First-principles data

Q: What does PW91 give for ordered Ba₀.₅Ca₀.₅SnO₃ (space group Fm3̄m)?
A: The bulk modulus B0 is 145 GPa.

Task: estimate the SevenNet-l3i5 (machine-learned potential) result for RuCoGeSi (space group P21).
Answer: bulk modulus B0 190 GPa

Q: What does DFT (PBE) give for ordered Ga₀.₅Al₀.₅As₀.₅Sb₀.₅ (space group R3m)?
A: The bulk modulus B0 is 55 GPa.

Task: estimate the MACE-MPA-0 (machine-learned potential) result for FeNi₄ (space group C2/m).
Answer: bulk modulus B0 196 GPa

Task: estimate the GFN1-xTB (tight binding) result for Si₂CGe (space group Pmn2₁).
Answer: bulk modulus B0 103 GPa

Q: What does MACE-MPA-0 (machine-learned potential) give for GeSi5C5Sn (space group P3m1)?
A: The bulk modulus B0 is 147 GPa.

Task: estimate the PET-OMAD-S (machine-learned potential) result for Pt₆Ta₂Si (space group P6̄).
Answer: bulk modulus B0 236 GPa

Task: estimate the DFT (PBEsol) result for PtPdSi₂ (space group Pmc2₁).
Answer: bulk modulus B0 183 GPa

Q: What does DFT (PBE) give for YCuCoP2 (space group I-4m2)?
A: The bulk modulus B0 is 135 GPa.

Q: What does DFT-LDA give for B1 hafnium carbide?
A: The bulk modulus B0 is 268 GPa.
In the lab, HfC (Fm-3m) shows a bulk modulus of 242 GPa (room-temperature experiment of Brown et al. 1966).

Q: What does DFT (PBE) give for Sc₂InAl₃N₆ (space group P3m1)?
A: The bulk modulus B0 is 156 GPa.

Task: estimate the MACE-MPA-0 (machine-learned potential) result for Mn₂Nb₂O₇ (space group C2/m) (remark: not the ground state).
Answer: bulk modulus B0 85 GPa

Q: What does DFT (PBEsol) give for Mg4TeSSe2 (space group I-42m)?
A: The bulk modulus B0 is 47 GPa.

Task: estimate the SevenNet-l3i5 (machine-learned potential) result for TiSiN2O (space group P21).
Answer: bulk modulus B0 112 GPa

Q: What does MACE-MPA-0+D3(BJ) (machine-learned potential) give for MoSeTe (space group R3m)?
A: The bulk modulus B0 is 53 GPa.

Q: What does PET-MAD-S 1.6+D3(BJ) (machine-learned potential) give for In4GaAs5 (space group Imm2)?
A: The bulk modulus B0 is 58 GPa.